{"formula": "B1 scandium(III) nitride", "case": "-2.25% (001) biaxial strain", "observed": "unstrained ScN (Fm-3m): band gap = 0.9 eV", "xc": "GGA-PBE", "computed electronic band gap [eV]": 0.00}
{"formula": "In3GaPSb2As", "sg": "#25", "case": "uniaxially strained by -2% along [001]", "xc": "PBE+D3", "volume [A^3/atom]": 30.1}
{"formula": "double perovskite MgLa2TiO6", "case": "[010], [100] shear strain component = +1.5%", "xc": "GGA-PBEsol", "mean distance to the closest neighbouring atom [Å]": 2.051, "shortest center-to-vertex distance in the Mg coordination polyhedron [Å]": 2.046, "longest Mg bond length in the first coordination shell [Å]": 2.085}
{"formula": "germanium(II) sulfide (GeS)", "sg": "#194", "xc": "LDA", "remark": "doubtful: it includes the strain energy of another functional's geometry", "ΔE (vs. Pnma phase) [meV per atom]": 120.0}
{"formula": "MnCuTe2", "sg": "#164", "xc": "GGA-PBE", "net magnetic moment μ [μB/atom]": 1.00}
{"formula": "MgZnO2", "sg": "P3m1", "observed": "MgZnO2 (alloy, P63mc): band gap = 4.5 eV (film)", "xc": "HSE06+D3(BJ)", "computed lowest direct bandgap [eV]": 3.499}
{"formula": "HfZr2GeO8", "sg": "#8", "xc": "GGA-PBE", "computed electronic band gap [eV]": 3.42}
{"formula": "In3PAs2", "sg": "#119", "xc": "GGA-PBEsol", "energy relative to the C2221 ordering [meV per atom]": 1.632}
{"formula": "MgZn5O6", "sg": "#146", "case": "-2% (0001) biaxial strain", "xc": "MACE-MPA-0 (machine-learned potential)", "E_strained − E_unstrained [meV per atom]": 6.803, "⟨σ_∥⟩ (tension positive) [GPa]": -4.490}
{"formula": "umangite (Cu3Se2)", "case": "+1% (001) biaxial strain", "xc": "GGA-PBE", "average DOS within approximately ±0.2 eV of the Fermi level [states/eV per atom]": 0.856, "E_strained − E_unstrained [meV per atom]": 0.884, "⟨σ_∥⟩ (tension positive) [GPa]": 0.745}
{"formula": "TiSO5", "sg": "#62", "case": "at 1.5 gigapascals", "observed": "TiSO5 (orthorhombic, Pmn21) at ambient pressure: density = 2.96 g/cm³; TiSO5 (Pnma): a = 10.953, b = 5.152, c = 6.426 Å (298 K, diffraction, on the paper's own axes)", "xc": "GGA-PBEsol", "a-axis lattice constant [Å]": 11.07, "cell parameter along the b axis [Å]": 5.226, "cell parameter along the c axis [Å]": 6.550, "density ρ [g/cm3]": 2.802, "mean distance to the closest neighbouring atom [Å]": 1.558, "shortest center-to-vertex distance in the Ti coordination polyhedron [Å]": 1.780}
{"formula": "rhombohedral bismuth iron oxide", "case": "at 10 gigapascals", "observed": "BiFeO3 (perovskite): saturation moment per atom = 0.01 μB (in a saturating field, 5 K, weak ferromagnetism of canted antiferromagnet, epitaxial film, SQUID magnetometry)", "xc": "mBJ", "net magnetic moment μ [μB/atom]": 0.00}
{"formula": "YInAl2N4", "sg": "#8", "xc": "GGA-PBE", "remark": "doubtful", "direction-averaged hole mass m_h (harmonic mean) [m_0]": 0.677}
{"formula": "LiCu4BiO4", "sg": "C2", "case": "-1.5% biaxial strain in the (001) plane", "xc": "PW91", "computed lowest direct bandgap [eV]": 0.951}
{"formula": "Ruddlesden-Popper distrontium stannate", "sg": "#139", "case": "+0.8% (110) biaxial strain", "observed": "unstrained Sr2SnO4 (K2MgF4 type, I4/mmm): a = 4.037, c = 12.53 Å", "xc": "r²SCAN", "a-axis lattice constant [Å]": 4.067, "cell parameter along the c axis [Å]": 12.76, "density ρ [g/cm3]": 5.635, "mean distance to the closest neighbouring atom [Å]": 2.160, "shortest center-to-vertex distance in the Sn coordination polyhedron [Å]": 2.033, "longest Sn bond length in the first coordination shell [Å]": 2.076}
{"formula": "ScSbSe2Te", "sg": "#160", "xc": "r2SCAN+rVV10", "direction-averaged hole mass m_h (harmonic mean) [m_0]": 0.293}